formula & space group & case & expt. & theory & remark & result \\
\hline
antifluorite dilithium telluride & - & +2.25% uniaxial strain along [001] & - & GW (G₀W₀@LDA) & - & calculated band gap E$_g$ 3.7 eV \\
cubic HAlO$_2$ & Pa$\bar{3}$ & started as Pa-3 & - & WC & - & calculated lowest direct bandgap 5.453 eV \\
orthorhombic In$_2$AlP$_2$As & Imm2 & -2% uniaxial strain along [010] & - & HSE06@PBE & - & calculated lowest direct bandgap 1.769 eV \\
trigonal Pb$_2$MgS$_2$Se & P$\bar{3}$m1 & +3% biaxial strain in the (0001) plane, other dimensions held & - & rev-vdW-DF2 & doubtful & min. optical phonon freq. at Γ (imag. as negative) -253.4 cm-1 \\
orthorhombic ordered Sn$_{0.3125}$Ge$_{0.6875}$ & Pmm2 & +1.5% biaxial strain in the (010) plane, other dimensions held & - & GFN1-xTB (tight binding) & - & total energy per atom referenced to zero strain 5.553 meV per atom; ⟨σ$_∥$⟩ (tension positive) 2.120 GPa \\
LiHP2O6 & R32 & - & - & PBE+D3(BJ) & doubtful & directional harmonic mean hole mass ⟨1/m$_h$*⟩⁻¹ 3.721 m_0 \\
CuAlI$_4$ & - & isolated sheet & - & HSE03 & - & VBM depth below vacuum 5.6 eV \\
monoclinic HfMoCN & Pm & +1% biaxial strain in the (001) plane & - & PBEsol & - & density of states within about 0.4 eV of the Fermi energy 0.351 states/eV per atom; total energy per atom referenced to zero strain 3.492 meV per atom; ⟨σ$_∥$⟩ (tension positive) 4.821 GPa \\
cubic V$_6$AlAs & Pm$\bar{3}$ & - & - & LDA & doubtful: it includes the strain energy of another functional's geometry & enthalpy of formation -0.3 eV per atom \\
rhombohedral gallium monosulfide & R$\bar{3}$m & - & GaS (P63/mmc): volume = 21.57 Å³/atom (diffraction) & PBE+D3(BJ) & - & V/N 22 Å³ per atom \\
cubic ordered Sn$_{0.5}$Si$_{0.5}$ & F$\bar{4}$3m & -3% biaxial strain in the (111) plane & - & PBEsol & - & V/N 26 Å³ per atom \\
monoclinic Li$_2$CoGeO$_4$ & P2/m & +2% uniaxial strain along [010], other dimensions held & - & PBE & - & largest on-site spin moment 2.549 Bohr magnetons; total energy per atom referenced to zero strain 3.247 meV per atom; uniaxial normal stress (compression negative) 5.859 GPa \\
Co4Pd & Immm & - & - & PET-OMat-S (machine-learned potential) & - & enthalpy of formation 0.0 eV per atom \\
PbMgSSe & P-6m2 & on the lattice of PbCdSSe & - & LDA & - & calculated band gap E$_g$ 0.8 eV \\
HfSnS4 & Cmmm & -0.75% biaxial strain in the (001) plane & - & WC & - & density of states within about 0.2 eV of the Fermi energy 0.100 states/eV per atom \\
monoclinic Nb$_3$NiSi$_4$ & Pm & - & - & revPBE & - & density of states within about 0.2 eV of the Fermi energy 0.495 states/eV per atom \\
SnSiGe2 & R3m & +0.8% biaxial strain in the (0001) plane & - & MACE-MPA-0 (machine-learned potential) & - & V/N 26 Å³ per atom \\
rhombohedral YSc$_3$InN$_5$ & R3m & - & - & PET-OMat-S (machine-learned potential) & - & V/N 12 Å³ per atom \\
hexagonal W$_2$CSi & P$\bar{6}$m2 & - & - & revPBE & - & enthalpy of formation 0.0 eV per atom \\
ReB2-type ruthenium diboride & - & - & RuB2 (Pmmn): density = 7.567 g/cm³ (X-ray) & PBEsol & - & theoretical density 7.753 g/cm^3; average nearest-neighbor distance 1.957 Å; unit-cell parameter a 2.896 Å; lattice parameter c 7.235 Å; mean Ru-site bond distance (CN = 8) 2.196 Å \\
tetragonal FeCo$_6$Pt & P4/mmm & +1.5% biaxial strain in the (110) plane, other dimensions held & - & PBE & - & net spin moment 1.6 μ_B/atom \\
tetragonal Sr$_2$TiRuO$_6$ & I4/m & -2.4% biaxial strain in the (100) plane & - & PBE & doubtful & density of states within about 0.2 eV of the Fermi energy 0.254 states/eV per atom; total energy per atom referenced to zero strain 15.31 meV per atom \\
tetragonal Ca$_2$CdZnO$_4$ & P4/mmm & - & - & SevenNet-l3i5 (machine-learned potential) & without LO-TO splitting & maximum zone-center phonon frequency (no LO-TO splitting) 417 cm-1 \\
SrSnO2 & P21/m & +2.25% shear strain between [001] and [010] & - & HSE06 & - & calculated band gap E$_g$ 2.6 eV \\
CdIn2Se2Te2 & C2 & +3% uniaxial strain along [100] & - & PBE & - & directional harmonic mean hole mass ⟨1/m$_h$*⟩⁻¹ 0.226 m_0; total energy per atom referenced to zero strain 3.489 meV per atom; uniaxial normal stress (compression negative) 1.161 GPa \\
trigonal BaCuVF$_6$ & P$\bar{3}$1c & - & - & PBE+U & - & V/N 17 Å³ per atom \\
YAlO3 & R-3c & - & - & PBE & - & calculated band gap E$_g$ 5.0 eV \\
orthorhombic BaPbSn$_2$O$_6$ & Amm2 & -1% biaxial strain in the (001) plane & - & PBE+D3(BJ) & doubtful & directional harmonic mean hole mass ⟨1/m$_h$*⟩⁻¹ 1.403 m_0 \\
Al3P2As & P3m1 & -1% uniaxial strain along [0001] & - & PBEsol & - & total energy per atom referenced to zero strain 0.998 meV per atom; uniaxial normal stress (compression negative) -1.464 GPa \\
rock-salt titanium(IV) carbide & Fm$\bar{3}$m & - & volume = 10.13 Å³/atom (diffraction) & LDA & - & V/N 10 Å³ per atom \\
Pd3Cd7 & Im-3m & on the lattice of Pd3Ga7 & - & r2SCAN & - & average nearest-neighbor distance 2.582 Å; average first-shell bond length around the Cd site 2.677 Å \\
cubic tritin tetranitride & I$\bar{4}$3d & - & - & vdW-DF2 & doubtful & directional harmonic mean hole mass ⟨1/m$_h$*⟩⁻¹ 2.042 m_0 \\